formula; space group; system; experiment; method; remark; result
ordered Ta0.5Nb0.5P; Imm2; -2% (010) biaxial strain; -; PBEsol; -; "strain energy per atom 13.28 meV atom⁻¹; half-trace of the in-plane stress tensor (compression negative) -6.674 GPa"
DyNi2Al3; P6/mmm; -; -; PBE; -; mean atomic volume 16 A^3/atom
PtCo3Ge4; Pm; -; -; PBEsol; doubtful; DOS near E_F (about ±0.2 eV) 0.459 states/eV per atom
L12-ordered Cu3Ag; -; -2% (001) biaxial strain; -; EAM (force field); without LO-TO splitting; maximum zone-center phonon frequency (no LO-TO splitting) 244 cm-1
ZrSiTe; P4/nmm; -; volume 21.66 Å³/atom (295 K, diffraction); r2SCAN; doubtful: it relaxed to a cell whose proportions differ from the given one's by over 8%; mean atomic volume 23 A^3/atom
TaNbCN; P3m1; at 2.5 GPa; -; PBEsol; -; "DOS near E_F (about ±0.2 eV) 0.393 states/eV per atom; average v_F 4.658 10⁵ m/s"
SnAl2SiO6; R3; -; -; LDA; doubtful: it includes the strain energy of another functional's geometry; ΔH_f -2.7 eV per atom
B3Sb2As; Imm2; (001)-plane biaxial strain: +1.5%, cell clamped out of plane; -; PBEsol; doubtful; "average ε_∞ 11.31; directionally averaged long-wavelength refractive index 3.364"
Ni3O4; Fd-3m; +2.4% shear strain between [001] and [110]; -; PBEsol; -; "DOS near E_F (about ±0.4 eV) 0.632 states/eV per atom; strain energy per atom 1.083 meV atom⁻¹; τ 1.587 GPa"
ordered RuGe0.5Si0.5; P21/m; -; -; PBE; doubtful: it includes the strain energy of another functional's geometry; ΔH_f -0.4 eV per atom
ordered Mg0.75Zn0.25O; P-43m; -0.5% (001) biaxial strain; -; PBE+D3(BJ); -; calculated E_gap 2.6 eV
Na2HgI4; I-4; +2% biaxial strain in the (001) plane; -; PBE; -; directional harmonic mean hole mass ⟨1/m_h*⟩⁻¹ 1.044 m0
HfGe2SiO8; Pm; -; -; PBEsol; -; effective mass of electrons 0.40 m0
Cu2GaAlO4; P-3m1; -; -; PBEsol; -; "lowest ω_opt(Γ) (< 0 if imaginary) 60.99 cm-1; average ε_∞ 5.787; directionally averaged long-wavelength refractive index 2.406; birefringence (n_e − n_o) -0.319"
Bi5As3; R3m; -; -; PET-OMAD-S (machine-learned potential); -; "modulus of rigidity (Hill average) 18.03 GPa; isotropic Young's modulus in the Voigt–Reuss–Hill (VRH) scheme 47.33 GPa; c11 77.61 GPa; c12 33.28 GPa; c13 31.17 GPa; c33 45.97 GPa"
ordered HgS0.5Se0.5; P-4m2; uniaxial strain ∥ [001]: +1%; -; PBEsol; without LO-TO splitting; maximum zone-center phonon frequency (no LO-TO splitting) 227 cm-1
ordered Ta0.5Nb0.5C; Ama2; -; -; LDA; doubtful: it includes the strain energy of another functional's geometry; total energy minus that of the P-6m2 configuration in which 25% of pairs are unlike -0.088 meV atom⁻¹
NaBi2; Fd-3m; -; -; r2SCAN; -; mean atomic volume 34 A^3/atom
Ca2TiMoO6; P4/mmm; -; -; PBEsol; -; ΔH_f -2.8 eV per atom
ordered MgSe0.25Te0.75; P-4m2; +1.5% (100) biaxial strain; -; revPBE; -; calculated lowest direct bandgap 2.192 eV
GaAl2B2As5; Imm2; uniaxial strain ∥ [100]: -3%; -; r2SCAN; -; calculated E_gap 0.6 eV
Ba2MnCdO4; P4/mmm; -1.2% biaxial strain in the (001) plane; -; PBEsol; -; "DOS near E_F (about ±0.4 eV) 0.132 states/eV per atom; maximum local spin moment 2.279 Bohr magnetons; half-trace of the in-plane stress tensor (compression negative) -2.433 GPa"
ThSe2; Pnma; -; volume 25.41 Å³/atom (diffraction); SevenNet-0 (machine-learned potential); -; mean atomic volume 26 A^3/atom
Ca3Ag3SbPAs; P-6; +1% (0001) biaxial strain; -; rSCAN; -; "strain energy per atom 1.587 meV atom⁻¹; half-trace of the in-plane stress tensor (compression negative) 1.100 GPa"